Calculated properties

1. rhombohedral Co4NiSi10 [R-3m, no. 166], biaxially strained by +2% in the (0001) plane: GGA-PBEsol out-of-plane strain ε⊥ for the (0001) orientation -1.361 %
2. Na2SiBrI5 [I4mm]: r²SCAN E_f -0.9 eV/atom
3. ScBi2AlO6 [R3]: GGA-PBE atomic volume 16 Å3/atom
4. ReTe2, sheet: GGA-PBEsol (remark: without LO-TO splitting) ω_max(Γ) 228 cm^-1
5. tetragonal KCuO [I4/mmm, no. 139]: r²SCAN calculated E_gap 1.6 eV
6. rhombohedral Cs3RbLi2In2I12 [R3m, no. 160]: PET-MAD-S 1.6 (machine-learned potential) incompressibility 13 GPa
7. GaAlAsBi [I212121]: LDA lowest zone-center optical phonon frequency (negative if imaginary) 50.77 cm^-1
8. molybdenum diselenide, nanosheet, -2.4% in-plane uniaxial strain perpendicular to the shortest lattice vector: PET-OMat-S (machine-learned potential) lowest zone-center optical phonon frequency (negative if imaginary) 162.3 cm^-1
9. SbTeI [P21/c]: optB88-vdW atomic volume 39 Å3/atom; vs experiment: SbTeI (C2/m): volume = 34.63 Å³/atom (diffraction)
10. hcp ruthenium [P63/mmc, no. 194]: LDA atomic volume 13 Å3/atom; vs experiment: volume = 13.57 Å³/atom (diffraction)
11. monoclinic TiMoH [Cm, no. 8]: GGA-PBE DOS within ~0.2 eV of EF 0.728 states/eV per atom, average vF 3.573 10⁵ m/s
12. monoclinic SbTaCl8 [P2/m, no. 10]: PBE+D3(BJ) (remark: doubtful) direction-averaged hole mass mh (harmonic mean) 1.045 m0
13. trigonal Sc3InGa2N6 [P3m1, no. 156], biaxially strained by -3.6% in the (0001) plane: GGA-PBEsol (remark: without LO-TO splitting) ω_max(Γ) 706 cm^-1
14. tetragonal SnPbGe2 [P-4m2, no. 115]: MACE-MPA-0 (machine-learned potential) atomic volume 30 Å3/atom
15. trigonal titanium orthosilicate [P-3m1, no. 164]: r²SCAN atomic volume 20 Å3/atom
16. monoclinic Pd3PtGe2Si2 [Pm, no. 6]: LDA (remark: doubtful: it includes the strain energy of another functional's geometry) E_f -0.5 eV/atom
17. rhombohedral Sc2Sb2SeTe5 [R3m, no. 160]: SevenNet-0+D3(BJ) (machine-learned potential) atomic volume 29 Å3/atom
18. sphalerite (zinc sulfide): MACE-MPA-0 (machine-learned potential) relative energy E_rel vs. the R3m (form 1) polymorph -2.06 meV per atom
19. SrCaO2 [P4/mmm]: LDA energy relative to the P-6m2 phase -71.20 meV per atom
20. tetragonal Co2Cu [I4/mmm, no. 139]: MACE-MPA-0 (machine-learned potential) lowest zone-center optical phonon frequency (negative if imaginary) 148.9 cm^-1
21. V2AgO4 [I41/amd], spins ferromagnetic: r²SCAN net magnetization 0.4 Bohr magnetons per atom
22. orthorhombic GeSi2 [Imma, no. 74], under 6 GPa: GFN1-xTB (tight binding) (remark: doubtful: the gap is so narrow that the bands may be inverted) CBM effective mass 0.36 m0
23. orthorhombic chromium antimonide [Pnma, no. 62], under 10 GPa: GGA-PBE calculated E_gap 0.0 eV; vs experiment: CrSb (P63/mmc) at ambient pressure: band gap = 0 eV (a metal, no gap)
24. cubic hafnium nitride [Fm-3m, no. 225], cell parameters taken from TiN: PET-OMat-S (machine-learned potential) G_VRH 193.8 GPa, aggregate Young's modulus Y (VRH) 525.6 GPa, C11 1294 GPa, C12 266.8 GPa, C44 86.75 GPa, νH 0.356; vs experiment: unstrained HfN (NaCl type, Fm-3m): Young's modulus = 464 GPa; unstrained HfN (cubic, Fm-3m): shear modulus = 202 GPa, Poisson's ratio = 0.25